* Cr4Sn2CN [P-3m1]: PET-OMat-S (machine-learned potential) Hill-averaged shear modulus G_H 49.70 GPa, E_VRH 130.2 GPa, C11 186.3 GPa, C12 90.83 GPa, C13 70.21 GPa, C33 194.3 GPa
* Sn2Ge3Si3 [P3m1]: DFT (PBE) compression modulus 59 GPa
* Ba2AlTaO6 [P4/mmm], on the lattice of Ba2FeTaO6: MS2 calculated E_gap 1.2 eV
* MoSn4S10 [P-3m1, trigonal], under 6 GPa: rVV10 calculated E_gap 0.0 eV
* Ti3CrCN3 [Cm, monoclinic], -1% [001] uniaxial strain: r2SCAN meta-GGA net magnetization 0.2 μB per atom
* PtPdSi2 [P21/m, monoclinic], (001) plane strained biaxially by -3%, remaining dimensions unchanged: MACE-MPA-0 (machine-learned potential) energy relative to the unstrained structure 34.28 meV/atom, mean biaxial stress (tension positive) -13.66 GPa
* In4PAsSb2 [I-4]: r2SCAN meta-GGA lowest optical-branch frequency at the BZ center (negative for an imaginary mode) 48.54 cm^-1
* beta-AuMn: DFT (PBE) (remark: not the ground state) density of electronic states g(E) within roughly 0.2 eV on either side of the Fermi level 0.568 states/eV per atom, average Fermi velocity 6.581 10⁵ m/s, spin polarisation near the Fermi level -42.33 %, Hill-averaged shear modulus G_H 36.25 GPa, E_VRH 98.55 GPa, C11 135.5 GPa
* Ta2O5 [Pmmn], -0.75% uniaxial strain along [010]: r2SCAN meta-GGA electron effective mass m* 0.49 m₀
* RbAuSe [Cmcm, orthorhombic], +2.4% biaxial strain parallel to (100): DFT (PBEsol) lattice constant a 6.756 Å, b-axis lattice constant 8.559 Å, c lattice constant 6.955 Å, mass density 5.969 g/cc, nearest-neighbor distance averaged over all atoms 2.755 Å, shortest Se–neighbor distance in the first coordination shell 2.426 Å [experiment: RbAuSe (Cmcm): a = 6.782, b = 8.332, c = 6.744 Å (diffraction, on the paper's own axes)]
* Sb2FeGaO6 [R3]: MACE-MPA-0 (machine-learned potential) mean atomic volume 14 Å^3/atom
* ordered Sc0.5Ga0.5N [R-3m, rhombohedral], -1% biaxial strain parallel to (0001): DFT (PBEsol) mean atomic volume 10 Å^3/atom